With DFT-PBE, we obtain for LaAlO$_3$ (P3m1, #156) a formation energy of -2.71 eV per atom. Experiment gives LaAlO3 (perovskite, R-3c) a formation enthalpy of -1801.6 kJ/mol (298 K).
Calculations on Ba$_2$PbZrO$_6$ (P4/mmm, #123) with DFT-PBEsol yield a lattice constant a of 5.960 Å and a lattice constant c of 4.237 Å.
Calculations on Ga$_2$Al$_2$SbAs$_3$ (P$\bar{4}$m2, #115) with HSE06@PBE yield a calculated smallest direct gap of 1.403 eV.
Calculations on ZrSiC$_2$ (R3m, #160) with DFT-PBE yield a formation energy of -0.01 eV per atom.
With DFT-PBEsol, we obtain for VNiP (F-43m) a volume of 13.0 Å³ per atom.
With DFT-PBE, we obtain for high-temperature LaBO$_3$ (+2% uniaxial strain along [001], other dimensions held) a hole mass (harmonic mean over directions) of 1.442 m_e, an energy relative to the unstrained cell of 1.599 meV/atom and a uniaxial stress, positive in tension of 2.292 GPa.
Calculations on TiSi$_2$C$_3$ (P3m1, #156) (-3% biaxial strain in the (0001) plane) with PBE0 yield a calculated band gap of 2.41 eV.
With RPBE, we obtain for InGa$_2$P$_3$ (I$\bar{4}$m2, #119) (+2.25% biaxial strain in the (110) plane, other dimensions held) a calculated smallest direct gap of 1.036 eV.
With DFT (LDA), we obtain for AgInSe$_2$ (P3m1, #156) a calculated band gap of 0.00 eV. When AgInSe2 (chalcopyrite, I-42d) is measured, the band gap is 1.24 eV (direct).
With DFT-PBE, we obtain for CdCu$_2$O$_3$ (I$\bar{4}$m2, #119) a formation energy of -0.59 eV per atom.
Calculations on HfZrCN (P3m1, #156) with DFT-PBE yield a lowest optical phonon at the zone centre (negative if imaginary) of 156.5 cm⁻¹.
Calculations on SnMoTe$_4$ (P2/m, #10) with rev-vdW-DF2 yield a volume of 28.7 Å³ per atom.
Calculations on Ga-II (I$\bar{4}$3d, #220) with DFT-PBE yield a volume of 18.8 Å³ per atom. When Ga (Cmcm) is measured, the volume is 18.68 Å³/atom (257 K, diffraction).
With PET-MAD-S 1.6 (machine-learned potential), we obtain for Ga3PAs2 (P3m1) (+1% biaxial strain in the (0001) plane) an energy relative to the unstrained cell of 2.065 meV/atom and a mean in-plane stress, positive in tension of 1.506 GPa.
With DFT (LDA), we obtain for B$_5$P$_3$Sb$_2$ (R3m, #160) (remark: doubtful: it includes the strain energy of another functional's geometry) a formation energy of 0.04 eV per atom.
With PET-OMat-S (machine-learned potential), we obtain for MgZn$_4$Se$_5$ (R3m, #160) a lowest optical phonon at the zone centre (negative if imaginary) of 33.64 cm⁻¹.
With HSE06@PBE, we obtain for zinc-blende GaN (F$\bar{4}$3m, #216) (+1.5% uniaxial strain along [111]) a calculated band gap of 2.63 eV. Experiment gives unstrained GaN (zinc blende, F-43m) a band gap of 3.28 eV (direct).
With LAK, we obtain for Sn$_2$Pb$_3$Ge$_5$ (I$\bar{4}$m2, #119) a volume of 33.0 Å³ per atom.
With DFT-PBE, we obtain for Co2Cu3 (R-3m) (+1% biaxial strain in the (0001) plane) a net magnetic moment of 0.64 μB per atom.
With DFT-PBEsol, we obtain for Hg$_2$Zn$_2$S$_3$Se (P3m1, #156) (on the lattice of Cd2Zn2S3Se) a mean distance to the nearest neighbour of 2.401 Å and a mean distance from the Hg site to its 4 nearest neighbours of 2.551 Å.
With DFT-PBEsol, we obtain for ZrTaGe₂ (Pmm2) (P = 10 GPa) a volume of 16.6 Å³ per atom.
With AM05, we obtain for CoNiC₂ (P4/mmm) a net magnetic moment of 0.22 μB per atom.
Calculations on SnCdO2 (P4mm) with rVV10 (remark: doubtful: the cell is unstable against strain in DFT) yield an elastic constant C11 of 43.65 GPa, an elastic constant C12 of 57.24 GPa, an elastic constant C13 of 16.32 GPa, an elastic constant C33 of 26.83 GPa and an elastic constant C44 of -13.25 GPa.
With DFT (LDA), we obtain for GaGe$_2$SbS$_5$ (P3m1, #156) a formation energy of -0.42 eV per atom.
Calculations on Ga$_4$AlAs$_5$ (Imm2, #44) (-0.75% uniaxial strain along [100]) with SevenNet-0 (machine-learned potential) yield an energy relative to the unstrained cell of 0.313 meV/atom and a uniaxial stress, positive in tension of -0.571 GPa.
With revPBE, we obtain for Sr$_2$HfTiO$_6$ (Amm2, #38) (remark: doubtful) a mean electron effective mass of 2.80 electron masses.
Calculations on C$_5$Si$_7$ (P3m1, #156) with MACE-MPA-0 (machine-learned potential) yield a lowest optical phonon at the zone centre (negative if imaginary) of 92.54 cm⁻¹.
Calculations on Cu$_2$TiSnO$_6$ (R3, #146) with MACE-MPA-0 (machine-learned potential) yield a lowest optical phonon at the zone centre (negative if imaginary) of 89.39 cm⁻¹.
Calculations on eta-Cu$_2$In (P6$_3$/mmc, #194) (at 6 GPa) with MS2 yield a volume of 13.9 Å³ per atom.
With DFT-PBEsol, we obtain for In$_2$Ga$_2$P$_3$As (Pm, #6) (remark: doubtful: the gap is so narrow that the bands may be inverted) a mean electron effective mass of 0.05 electron masses.
Calculations on monoclinic Nb$_6$C$_5$ with DFT-PBE yield a density of states within about 0.4 eV of the Fermi level of 0.353 states/eV per atom.
Calculations on SiO$_2$ (P6$_2$22, #180) with TPSS (remark: doubtful) yield a hole mass (harmonic mean over directions) of 2.683 m_e.